We ran PET-OMAD-S (machine-learned potential) on HfTiCN (space group P4/mmm) (remark: without LO-TO splitting) and found that its highest optical phonon frequency at Γ is 667 cm^-1.

We ran DFT-r2SCAN on HfNbNO₃ (space group P2₁) (under biaxial strain of -0.5% in the (001) plane) and found that its direction-averaged hole mass m_h (harmonic mean) is 1.531 mₑ, its E_strained − E_unstrained is 0.912 meV per atom and its mean in-plane stress σ_∥ (positive = tensile) is -2.345 GPa.

We ran DFT-PBEsol on Mg2AsCl (space group R3m) and found that its cell length a is 4.366 Å, its c lattice constant is 18.86 Å, its mass density is 2.544 g/cm³, its average nearest-neighbor distance ⟨d_NN⟩ is 2.531 Å, its min. Cl–1NN distance is 2.658 Å and its distance from chlorine to the furthest atom in its first coordination sphere is 2.741 Å.

When Hf₈Al₄CN₃ (space group P3̄m1) (under biaxial strain of +4.5% in the (0001) plane) is calculated with SevenNet-l3i5 (machine-learned potential), the volume is 17.1 Å3/atom.

We ran DFT-HSE06 on GaInN2 (space group C2/m) and found that its computed band gap is 1.52 eV. Experiment gives In0.5Ga0.5N (alloy, wurtzite, P63mc) a band gap of 1.75 eV (film, 295 K, optical absorption).

We ran DFT-PBEsol on SrTiO₃ (space group P4mm) (remark: doubtful) and found that its lowest optical phonon frequency at Γ (imaginary shown as negative) is -28.12 cm^-1, its isotropically averaged refractive index n(λ → ∞) is 2.502 and its birefringence (n_e − n_o) is -0.030. In the lab, SrTiO3 (cubic perovskite, Pm-3m) shows a refractive index of 2.38 (single crystal, n0). In the lab, SrTiO3 (phase not stated) shows a size of the birefringence of 0.0024 (single crystal, fully 18O-substituted, approximate low-temperature maximum, under 1.40 kV/cm along [110], rotating analyzer).

We ran PBE+D3 on SiS₂ (space group Pa3̄) (remark: doubtful: it includes the strain energy of another functional's geometry) and found that its enthalpy of formation is -0.27 eV per atom. When SiS2 (Ibam) is measured, the formation enthalpy is -250.6 kJ/mol (298 K).

When CdSnS2 (space group R3m) (+1.5% uniaxial strain along [1-100], other dimensions held) is calculated with PET-OMAD-S+D3(BJ) (machine-learned potential), the E_strained − E_unstrained is 0.735 meV per atom and the σ_uniaxial (tensile > 0) is 0.680 GPa.

When CeB₆ (space group Pm3̄m) is calculated with PET-OMat-S (machine-learned potential), the volume is 10.0 Å3/atom. Experimentally, it has a volume of 10.12 Å³/atom (165 K, diffraction).

When ZrRuPtSi₂ (space group I4̄m2) is calculated with PET-OMat-S (machine-learned potential), the K_0 is 186 GPa.

We ran DFT-PBE on KBiO₂ (space group R3̄m) (at 15 GPa) and found that its volume is 15.4 Å3/atom. In the lab, KBiO2 (C2/c) at ambient pressure shows a volume of 18.92 Å³/atom (diffraction).

When In₂GaSb₃ (space group I4̄m2) is calculated with DFT-PBEsol, the Hill-averaged shear modulus G_H is 22.78 GPa, the E_VRH is 58.51 GPa, the elastic stiffness c11 is 78.64 GPa, the elastic stiffness c12 is 21.83 GPa, the elastic stiffness c13 is 34.88 GPa and the elastic stiffness c33 is 66.19 GPa.

We ran DFT-PBE on W₂TeO₉ (space group Cmmm) (-2.4% [100] uniaxial strain) (remark: doubtful) and found that its m_e* is 0.26 mₑ.

When tetragonal CuMnAs is calculated with DFT-PBE, the average DOS within approximately ±0.2 eV of the Fermi level is 0.290 states/eV per atom and the maximum local spin moment is 3.409 Bohr magnetons. In the lab, CuMnAs (tetragonal Cu2Sb type, P4/nmm) shows an ordered moment of 3.6 μB (film, for Mn, 300 K, neutron diffraction).

We ran PBE+D3(BJ) on W₄SeS₇ (space group Cm) (under biaxial strain of -2.4% in the (100) plane) and found that its volume is 17.0 Å3/atom.

We ran DFT (LDA) on In₃Sn (space group Cmmm) (under biaxial strain of +0.75% in the (010) plane) and found that its average DOS within approximately ±0.2 eV of the Fermi level is 0.440 states/eV per atom, its avg. Fermi velocity v_F is 10.22 10⁵ m/s, its E_strained − E_unstrained is 0.755 meV per atom and its mean in-plane stress σ_∥ (positive = tensile) is 0.675 GPa.

When Ge3Si (space group P3m1) (-1.5% uniaxial strain along [0001], other dimensions held) is calculated with DFT-PBE, the E_strained − E_unstrained is 2.722 meV per atom and the σ_uniaxial (tensile > 0) is -2.504 GPa.

When Y₂O₃ (space group R3̄c) is calculated with DFT-PBE, the computed E_g^dir is 4.712 eV. In the lab, Y2O3 (cubic, Ia-3) shows a band gap of 5.6 eV.

We ran MACE-MPA-0 (machine-learned potential) on Mg₅CdO₆ (space group Cm) and found that its enthalpy of formation is -2.47 eV per atom.

We ran MACE-MPA-0 (machine-learned potential) on Cu2MnGaSe4 (space group I-4) (+0.5% uniaxial strain along [001]) and found that its E_strained − E_unstrained is 0.054 meV per atom and its σ_uniaxial (tensile > 0) is 0.151 GPa.

When AgCu₃O₂ (space group R3̄m) (at 16 GPa) is calculated with DFT-r2SCAN, the volume is 12.4 Å3/atom.

When Sn4PbGeSe6 (space group C2/m) is calculated with PET-OMAD-S (machine-learned potential), the lowest optical phonon frequency at Γ (imaginary shown as negative) is -42.31 cm^-1.

When Si₇C₆Ge (space group Imm2) (+1.6% [001] uniaxial strain) is calculated with DFT-PBE, the cell length a is 3.092 Å, the b-axis length is 22.95 Å, the c lattice constant is 4.596 Å, the mass density is 3.476 g/cm³, the average nearest-neighbor distance ⟨d_NN⟩ is 1.938 Å and the min. C–1NN distance is 1.884 Å.

We ran RPBE on ZrTi₃O₈ (space group Cmmm) (strained +3% in shear between [100] and [010]) and found that its computed band gap is 1.86 eV.